DFT results

According to r2SCAN meta-GGA, the (001) surface of rutile VO2 (P42/mnm) (4.2 Å film) has a magnetic moment of 0.11 μB/atom.
According to vdW-DF, tetragonal Nb5CrGa2 (P-4m2) has a magnetic moment of 0.20 μB/atom.
At the MS2 level, trigonal Co3Ag3Cu3In2Pd (P3m1) shows a magnetic moment of 0.43 μB/atom.
According to PW91, tetragonal Sr2ZrMnO6 (P4/mmm) (remark: not the ground state) has a magnetic moment of 0.30 μB/atom.
According to DFT (PBE), a (110)-oriented surface of tetragonal CoAgCu2 (P4/mmm) (3.8 Å thick film) has a magnetic moment of 0.44 μB/atom.
According to DFT-LDA, a two-dimensional (2D) nanosheet of rhombohedral ordered CrCl1.5Br1.5 (R3) (1 monolayer) has a magnetic moment of 0.75 μB/atom.
At the DFT (PBEsol) level, a (111)-oriented surface of L12 VPt3 (6.7 Å thick film) shows a magnetic moment of 0.21 μB/atom.
At the DFT (PBE) level, orthorhombic LaMnSi2 (Cmcm) shows a magnetic moment of 0.47 μB/atom. Measurements on LaMnSi2 (Cmcm) find a net moment of 0.45 μB/atom (extrapolated to infinite field, at 4.2 K, by magnetic measurements, on a polycrystal).
At the r2SCAN meta-GGA level, EuAg2Au3 (P6/mmm) shows a magnetic moment of 1.19 μB/atom.
At the DFT (PBEsol) level, a (100)-oriented surface of orthorhombic ordered FeSe0.5Te0.5 (Pmmn) (3.9 Å thick film) (remark: doubtful) shows a magnetic moment of 0.56 μB/atom.
According to PBE+D3(BJ), a two-dimensional (2D) nanosheet of rhombohedral MnBi2Te4 (R-3m) (1 monolayer) has a magnetic moment of 0.71 μB/atom.
At the DFT (PBEsol) level, a (010)-oriented surface of orthorhombic Ru4CoNiAl6 (Cmmm) (18.5 Å thick film) shows a magnetic moment of 0.02 μB/atom.
At the DFT-LDA level, a (110)-oriented surface of tetragonal IrMn (P4/mmm) (3.7 Å thick film) shows a magnetic moment of 1.56 μB/atom.
At the PW91 level, a (10-10)-oriented surface of L11 NiCu (4.3 Å thick film) shows a magnetic moment of 0.22 μB/atom.
At the PBE+U level, the (100) surface of ramsdellite MnO2 (Pnma) (4.5 Å film) (remark: not the ground state) shows a magnetic moment of 1.00 μB/atom.
According to LAK, hexagonal La3TiO6 (P-62m) has a magnetic moment of 0.07 μB/atom.
At the DFT (PBEsol) level, fcc Co shows a magnetic moment of 1.63 μB/atom. Experimentally, it has a saturation moment per atom of 1.8 μB (fcc).
At the WC level, orthorhombic TiNb2Co9 (Cmmm) shows a magnetic moment of 0.00 μB/atom.
At the DFT (PBE) level, a (0001)-oriented surface of ilmenite-type MnNiO3 (9.1 Å thick film) (remark: not the ground state; doubtful) shows a magnetic moment of 0.60 μB/atom.
At the DFT (PBE) level, a (110)-oriented surface of tetrataenite (FeNi) (8.7 Å thick film) shows a magnetic moment of 1.71 μB/atom.
At the r2SCAN meta-GGA level, rhombohedral RhCo (R-3m) shows a magnetic moment of 1.18 μB/atom.
At the DFT-LDA level, a (11-20)-oriented surface of rhombohedral MgNiO2 (R-3m) (9.0 Å thick film) shows a magnetic moment of 0.44 μB/atom.
At the DFT-LDA level, a two-dimensional (2D) nanosheet of tetragonal Fe2AsI (P4mm) (4-layer) shows a magnetic moment of 1.25 μB/atom.
According to DFT-LDA, a two-dimensional (2D) nanosheet of orthorhombic CrGaS2Br2 (Pmm2) (1 monolayer) has a magnetic moment of 0.50 μB/atom.